First-principles data

HSE06 run on ordered PbS₀.₂₅Se₀.₅Te₀.₂₅ (space group P2/m), at 1.5 GPa finished: calculated band gap = 0.6 eV
HSE06 run on BeCd₃S₄ (space group I4̄2m), +2% uniaxial strain along [110], other dimensions held finished: calculated band gap = 2.6 eV
HISS run on Ni₂Mn (space group P3̄m1) (remark: not the ground state) finished: calculated band gap = 0.0 eV
MS-B86bl run on NbSnS₄ (space group P2/m) finished: calculated band gap = 0.0 eV
vdW-DF2 run on CrRhPtPd (space group P4mm) finished: calculated band gap = 0.0 eV
TPSS run on TiCuB (space group P3̄m1) finished: calculated band gap = 0.0 eV
HSE06 run on Ag₂AuSn₄ (space group C2/m) finished: calculated band gap = 0.0 eV
PBEsol run on Nb₄PbC₂ (space group R3̄m), on the lattice of Nb4GaC2 finished: calculated band gap = 0.0 eV
r²SCAN run on ordered Cs₀.₅K₀.₅NaTe (space group P4mm) finished: calculated band gap = 2.5 eV
LDA run on Co2N (space group Pbcn) finished: calculated band gap = 0.0 eV
PBEsol run on Zr₆GaP₂ (space group P6̄2m), +3% biaxial strain in the (0001) plane finished: calculated band gap = 0.0 eV
mTASK run on NaP₃O₄Br₂ (space group Amm2) finished: calculated band gap = 1.3 eV
M06-SX run on N (space group C222₁), at 1 GPa finished: calculated band gap = 10.0 eV; vs experimental value: N2 (Pa-3): optical gap = 8.5 eV (film, 6 K, VUV absorption)
BEEF-vdW run on TiHfZrTaSe₈ (space group Cm), at 2 GPa finished: calculated band gap = 0.0 eV
evGW0@r2SCAN run on ordered ZnSe₀.₅S₀.₅ (space group Pmc2₁) finished: calculated band gap = 3.2 eV
HSE06 run on Sc₅GeSeS₄ (space group C2/m) finished: calculated band gap = 0.0 eV